Calculations on Ge3Si3N8 (P-6) (+1.5% biaxial strain in the (0001) plane, other dimensions held) with DFT-PBE yield a calculated band gap Eg of 2.61 eV.
Calculations on CuPt-ordered In2PAs (R3m) ((0001) biaxial strain, ε = -1%) with DFT-PBEsol (remark: doubtful: the gap is so narrow that the bands may be crossed or inverted) yield a calculated band gap Eg of 0.06 eV.
As measured, unstrained SiO2 (phase not stated) has a band gap of 8.95 eV. Calculations on orthorhombic tridymite (SiO2) (C2221) (+1.5% uniaxial strain along [010]) with HSE06@PBE yield a calculated band gap Eg of 7.39 eV.
Calculations on Al3Ga3NAs5 (Pmm2) with optB88-vdW yield a calculated band gap Eg of 0.48 eV.
With DFT-r2SCAN, we obtain for a 2D sheet of CdSnO2 a calculated band gap Eg of 1.81 eV.
Calculations on Ta2W (Fmmm) (+0.75% uniaxial strain along [100]) with PBEsol+SOC yield a calculated band gap Eg of 0.00 eV.
Calculations on Hf4C3N (R-3m) ((11-20) biaxial strain, ε = -2.4%) with DFT-PBEsol yield a calculated band gap Eg of 0.00 eV.
With DFT (LDA), we obtain for AlBN2 (P3m1) ((0001) biaxial strain, ε = -3%) a calculated band gap Eg of 2.88 eV.
Calculations on Cd3Se2Te (P3m1) with PW91 yield a calculated band gap Eg of 0.17 eV.
With HSE06@PBE, we obtain for In4Te2SeS (Cm) (under biaxial strain of -2.25% in the (100) plane, other dimensions fixed) a calculated band gap Eg of 0.69 eV.
Calculations on WTi (Pm-3m) (uniaxially strained by +2.4% along [111], zero transverse strain) with DFT-PBE yield a calculated band gap Eg of 0.00 eV.
Experiment gives Si0.5Ge0.5 (alloy, amorphous) an optical gap of 1.45 eV (film, hydrogenated a-Si,Ge:H, about 50 at.% Ge, glow discharge, Tauc plot). With DFT (LDA), we obtain for zinc-blende SiGe ((001) biaxial strain, ε = +1%) a calculated band gap Eg of 0.26 eV.
Calculations on Ir2Si (P63/mmc) (at 5 GPa) with DFT-PBEsol yield a calculated band gap Eg of 0.00 eV.
With HSE06@PBE, we obtain for WSnO5 (Pm) a calculated band gap Eg of 2.16 eV.
In the lab, SnO2 (phase not stated) shows a band gap of 3.6 eV (macroscopic bulk). Calculations on anatase-type stannic oxide with GW (G₀W₀@PBE) yield a calculated band gap Eg of 2.69 eV.
As measured, unstrained K2PdCl4 (P4/mmm) has an optical gap of 1.83 eV (single crystal, 8 K, optical absorption). Calculations on potassium palladium(II) chloride (P4/mmm) ((001) biaxial strain, ε = +0.75%) with HSE06@PBE yield a calculated band gap Eg of 2.98 eV.